Simulation summary

With DFT (PBEsol), we obtain for cubic perovskite thallium manganese chloride (Pm3̄m, #221) a m_spin(Mn) of 4.14 μB. In experiments on TlMnCl3 (phase not stated), the ordered moment is 4.7 μB (for Mn, 4.2 K, neutron diffraction).
With DFT-LDA, we obtain for tetragonal FeTe (P4/nmm) a formation energy from the elements of 0.01 eV/atom.
Calculations on natrotantite (Na₂Ta₄O₁₁) (structure relaxed at the r²SCAN level) with G0W0@HSE06 yield a calculated smallest valence-to-conduction band separation at the same k-point of 5.89 eV. Experimentally, it has a smallest direct gap of 4.5 eV (powder, UV-vis diffuse reflectance).
With PBE0, we obtain for CdI2-type germanium diiodide a calculated smallest valence-to-conduction band separation at the same k-point of 3.62 eV. In the lab, it shows a band gap of 2.59 eV (optical measurement).
Calculations on Re₂C (P6₃/mmc, #194) with DFT (PBEsol) yield a bulk modulus K of 430 GPa. Experiment gives it a bulk modulus of 375 GPa (single crystal, single-crystal XRD under compression).
Calculations on huebnerite manganese tungstate with r2SCAN meta-GGA yield a cell length a of 4.780 Å, a unit cell dimension b of 5.754 Å, a length of lattice vector c of 4.988 Å and an interaxial angle β of 90.93 deg. When it is measured, a = 4.823, b = 5.753, c = 4.992 Å (monoclinic wolframite, 1.5 K, diffraction, on the paper's own axes).
Calculations on 1T-titanium disulfide (P3̄m1, #164) with DFT (PBE) yield a cell length a of 3.416 Å and a length of lattice vector c of 6.556 Å. As measured, TiS2 (P-3m1) has a = 3.41 Å (CdI2 type).
With r²SCAN0, we obtain for blue bronze K₃Mo₁₀O₃₀ a formation energy from the elements of -2.07 eV/atom.
Calculations on barite-type potassium perchlorate with revPBE yield a V/N of 18.5 Å³/atom. When it is measured, the volume is 14.80 Å³/atom (120 K, diffraction).
With HSE06 hybrid DFT, we obtain for monoclinic zinc tungstate (remark: the highest polar mode's) a TO(Γ) frequency of 886 cm-1.
Calculations on zinc cobaltite (ZnCo₂O₄) (Fd3̄m, #227) with HSE06+D3 yield a V/N of 9.2 Å³/atom.
Calculations on LiCa₃OsO₆ (R3̄c, #167) with RPBE yield a calculated smallest valence-to-conduction band separation at the same k-point of 0.99 eV.
Calculations on SnP₂S₆ (R3, #146) with vdW-DF3-opt2 yield a cell length a of 6.016 Å and a length of lattice vector c of 19.188 Å. When it is measured, a = 5.999, c = 19.424 Å (layered rhombohedral R3, hexagonal setting).
With r2SCAN meta-GGA, we obtain for AlB2-type NbB2 (P6/mmm) a V/N of 9.2 Å³/atom.
Calculations on Os (P63/mmc) with PBE+D3 yield an isotropic shear modulus of 278 GPa, a Young's modulus of a randomly oriented polycrystal of 685 GPa, an orientation-averaged Poisson's ratio of 0.229, a C11 of 778 GPa, a C12 of 233 GPa and a C13 of 226 GPa. Experimentally, Os (P63/mmc) has a shear modulus of 275.2 GPa (single crystal, Hill average of measured single-crystal constants), a Young's modulus of 675.2 GPa (single crystal, Hill average of measured single-crystal constants), a Poisson's ratio of 0.24 (293 K), a C11 of 749.5 GPa (single crystal, 300 K), a C12 of 229.9 GPa (single crystal, 300 K) and a C13 of 217.8 GPa (single crystal, 300 K).
Calculations on CsSbSe₂ (P2₁/c, #14) with r²SCAN-L yield a formation energy from the elements of -0.82 eV/atom.
With r²SCAN+D4, we obtain for α-aluminum oxide a C33 of 510 GPa, a C44 of 154 GPa and a C66 of 171 GPa. Experimentally, it has a C33 of 502 GPa (corundum, single crystal, adiabatic), a C44 of 147 GPa (corundum, single crystal, adiabatic) and a C66 of 168 GPa (corundum, single crystal, adiabatic).
With r²SCAN+D4, we obtain for cubic Laves phase HfZn₂ a cell length a of 7.268 Å. Experiment gives HfZn2 (Fd-3m) a = 7.32 Å (diffraction).
With HSE06 hybrid DFT, we obtain for YNiC₂ (Amm2, #38) a characteristic Debye temperature Θ of 617 K. Experiment gives YNiC2 (Cm) a Debye temperature of 582 K (calorimetric, relaxation calorimetry).
Calculations on η′-Cu₆Sn₅ with OFR2 yield a V/N of 17.4 Å³/atom. As measured, Cu6Sn5 (C2/c) has a volume of 17.78 Å³/atom (diffraction).
With B3LYP, we obtain for Cu₃SbSe₄ (I4̄2m, #121) a calculated bandgap energy of 0.43 eV. Experimentally, it has a band gap of 0.31 eV (300 K, reported gaps scatter widely, probably defects, absorption).
With vdW-DF3-opt2, we obtain for cerium hexaboride (CeB₆) (Pm3̄m, #221) an isotropic shear modulus of 124 GPa, a Young's modulus of a randomly oriented polycrystal of 302 GPa, an orientation-averaged Poisson's ratio of 0.214, a C11 of 492 GPa, a C12 of 17.8 GPa and a C13 of 17.8 GPa. Experimentally, CeB6 (Pm-3m) has a C11 of 473 GPa (experiment of Lüthi et al. 1984) and a C12 of 16 GPa (single crystal, 200 K, ultrasonic).
Calculations on filled skutterudite CeOs₄P₁₂ with DFT (PBEsol) yield a m_spin(Ce) of 0.00 μB.
With r²SCAN0, we obtain for L12 LaPd3 (Pm-3m) a V/N of 18.4 Å³/atom. In the lab, LaPd3 (Pm-3m) shows a volume of 18.98 Å³/atom (diffraction).